Computed values

When CdReO₄I (C2/m, #12) is calculated with r²SCAN, the average Bader charge of Cd is 1.25 e, the average Bader charge of Re is 2.96 e, the average Bader charge of O is -0.95 e and the average Bader charge of I is -0.42 e.

We ran r²SCAN on Sc₇Ru₂Te₂ (Imm2, #44) and found that its Drude plasma energy ħΩ_p is 1.22 eV, its rms Fermi velocity ⟨v_F²⟩^(1/2) is 1.53 ×10⁵ m/s, its ρ0λ product is 57.7 ×10⁻¹⁶ Ω m², its lowest free-carrier plasma energy is 0.85 eV, its maximum plasma frequency is 1.40 eV and its product of bulk resistivity and mean free path (ρ0λ) along the optimal axis is 41.8 ×10⁻¹⁶ Ω m².

We ran r²SCAN on Sc₃Zn₂Ga₃ (Cmcm, #63) and found that its 44 component of the elastic stiffness tensor in Voigt notation is 64.6 GPa, its 55 component of the elastic stiffness tensor in Voigt notation is 69.8 GPa and its 66 component of the elastic stiffness tensor in Voigt notation is 67.3 GPa.

When TiRhSi (P6̄2m, #189) is calculated with r²SCAN, the ε″ (interband, 0.5 eV) is 50, the ε″ (interband, 0.75 eV) is 35, the ε″ (interband, 1 eV) is 28, the ε″ (interband, 1.25 eV) is 31, the ε″ (interband, 1.5 eV) is 30 and the ε″ (interband, 2 eV) is 23.

When Zr5Ru4Rh (P4/mmm) is calculated with r²SCAN, the bulk elastic modulus is 190 GPa.

We ran r²SCAN on SrScGa (P4/nmm, #129) and found that its Drude plasma energy ħΩ_p is 3.12 eV, its rms Fermi velocity ⟨v_F²⟩^(1/2) is 4.91 ×10⁵ m/s, its ρ0λ product is 26.1 ×10⁻¹⁶ Ω m², its lowest free-carrier plasma energy is 0.52 eV, its maximum plasma frequency is 3.80 eV and its product of bulk resistivity and mean free path (ρ0λ) along the optimal axis is 17.6 ×10⁻¹⁶ Ω m².

When Li2NiGe3O8 (P4332) is calculated with r2SCAN+U, the net magnetization is 0.14 μB/atom.

We ran r2SCAN + SOC on HBr phase III and found that its energy separation of the spin-split valence bands is 0.00 meV, its spin-orbit-induced spin splitting in the conduction band is 0.00 meV and its spin-splitting parameter α of the conduction band is 0.14 eV Å.

When Sc₆Zn₂Ga (Immm, #71) is calculated with r²SCAN, the worst-axis ρ0λ is 45.1 ×10⁻¹⁶ Ω m².

When TlCu₂Br₃ (Cmcm, #63) is calculated with r2SCAN+rVV10, the electron band mass is 0.59 m_e.

When ordered La₂In₀.₇₅Ga₀.₂₅ (Cmc2₁, #36) is calculated with r²SCAN, the Ga-site Vzz is 3.81 ×10²¹ V/m², the Ga-site field-gradient asymmetry parameter is 0.47, the unsigned quadrupole coupling constant (QCC) of Ga is 15.8 MHz and the highest Ga NQR frequency is 8.17 MHz.

When C₁₁H₁₂N₂S (P1̄, #2) is calculated with r2SCAN+rVV10, the average volume of carbon atoms by Bader partitioning is 9.4 Å^3, the average volume of hydrogen atoms by Bader partitioning is 6.5 Å^3, the average volume of nitrogen atoms by Bader partitioning is 13.4 Å^3 and the average volume of sulfur atoms by Bader partitioning is 24.1 Å^3.

When SrLaSbTe (R3m, #160) is calculated with HSE06, the theoretical direct gap Eg^dir is 1.46 eV, the theoretical electronic band gap Eg with SOC included is 0.68 eV and the theoretical smallest direct gap including spin–orbit coupling (SOC) is 1.34 eV.

When Er₂CoGe₂ (C2/m, #12) is calculated with r²SCAN, the bulk elastic modulus is 97 GPa.

When FeGa2TeO8 (Cmmm) is calculated with r2SCAN+U, the net magnetization is 0.00 μB/atom.

We ran r²SCAN on Fe₅Co₆Si (Immm, #71) and found that its minimum Co–Si interatomic distance is 2.44 angstrom and its minimum Fe–Co interatomic distance is 2.44 angstrom.

We ran r²SCAN on LaNi₄Zn₈ (I4/mmm, #139) and found that its atomic volume is 14.2 Å³/atom.

We ran r²SCAN on NbVAl2 (P4/mmm) and found that its width of the hyperbolic frequency range is 0.00 eV and its mean imaginary dielectric constant ε₂ due to interband transitions at wavelengths of 800 to 2500 nm is 48.

When C25H28N2O12S2 (P1) is calculated with r2SCAN+rVV10, the hole effective mass at 3° from the a axis is 3.9 m_e and the mh* (13° from b) is 15 m_e.

When NiPdS₂ (P4̄m2, #115) is calculated with r²SCAN, the electronic density of states at the Fermi level N(EF) is 0.12 per eV per atom.

When ZnVP2O7 (P-1) is calculated with r2SCAN + SOC, the MAE density is 0.034 MJ/m³ and the magnetocrystalline anisotropy energy is 0.026 meV per magnetic atom.

When Cs₂Ni₂RhS₄ (Fmmm, #69) is calculated with r2SCAN+rVV10, the transport spin polarisation is -100 %.

When Sc₂Pd₉Au (P4/mmm, #123) is calculated with r²SCAN, the unscreened free-electron (Drude) plasma energy is 3.68 eV, the minimum unscreened ħω_p over polarizations is 2.89 eV, the lowest plasmon energy ħω_pl is 8.73 eV, the opaque-surface solar absorptance α_sol is 40 %, the fraction of daylight transmitted by a 10-nm-thick film is 16 % and the width of the hyperbolic frequency range is 0.00 eV.

When La₃Ni₂Zn₂Si₄ (Immm, #71) is calculated with r²SCAN, the lanthanum 5d density of states at the Fermi energy per eV per lanthanum atom is 0.85, the lanthanum 4f density of states at the Fermi energy per eV per lanthanum atom is 0.079, the nickel 3d density of states at the Fermi energy per eV per nickel atom is 0.63, the zinc 3d density of states at the Fermi energy per eV per zinc atom is 0.012 and the silicon 3p density of states at the Fermi energy per eV per silicon atom is 0.28.

We ran r2SCAN+U shifted to the HSE06 gap on CsRbWF6 (P-31c) and found that its RI (long-wavelength limit) is 1.46, its electronic dielectric constant is 2.13, its index of refraction at 589 nm is 1.47, its optical anisotropy Δn in the long-wavelength limit is 0.014, its birefringence at 589 nm is 0.012 and its direct-transition absorption onset at α = 1 × 10⁴ cm⁻¹ is 6.12 eV.

When ScPt₃Al₂ (P6₃/mmc, #194) is calculated with r²SCAN, the unscreened free-electron (Drude) plasma energy is 4.35 eV, the minimum unscreened ħω_p over polarizations is 3.31 eV, the lowest plasmon energy ħω_pl is 17.40 eV, the opaque-surface solar absorptance α_sol is 45 %, the fraction of daylight transmitted by a 10-nm-thick film is 35 % and the width of the hyperbolic frequency range is 0.00 eV.

When C11H16Cl3N3OV (P21) is calculated with HSE06, the theoretical electronic band gap is 4.14 eV.

When CaAgSb (Pnma, #62) is calculated with r²SCAN, the b-axis hole effective mass is 0.080 m_e, the mh* along c is 0.24 m_e and the m*h,a is 0.63 m_e. As measured, it has a hole mass of 0.5 m_e (polycrystal, 323 K, Seebeck and Hall data).

When Zr₂At₃Cl₃ (Amm2, #38) is calculated with r2SCAN+rVV10, the Zr 4d orbital occupancy per atom is 2.7, the mean energy of the filled zirconium 4d states measured from the valence band edge is -3.74 eV, the At 6p orbital occupancy per atom is 5.1, the mean energy of the filled astatine 6p states measured from the valence band edge is -3.57 eV, the Cl 3p orbital occupancy per atom is 5.4 and the mean energy of the filled chlorine 3p states measured from the valence band edge is -5.44 eV.

We ran r²SCAN on Ca₂InBiN (P4/mmm, #123) and found that its minimum In–N interatomic distance is 2.34 angstrom, its minimum Ca–N interatomic distance is 2.47 angstrom and its minimum Ca–Bi interatomic distance is 3.40 angstrom.

We ran r²SCAN on Ba₂IrPdAl₄ (Amm2, #38) and found that its Ba 5p orbital occupancy per atom is 6.0, its occupied Ba 5p band centre relative to EF is -13.89 eV, its Ir 5d orbital occupancy per atom is 8.3, its occupied Ir 5d band centre relative to EF is -2.76 eV, its Pd 4d orbital occupancy per atom is 9.4 and its occupied Pd 4d band centre relative to EF is -3.75 eV.

When ordered Ba₀.₂₅Ca₀.₇₅ (Pm3̄m, #221) is calculated with r²SCAN, the Ba 5p orbital occupancy per atom is 6.0 and the occupied Ba 5p band centre relative to EF is -14.36 eV.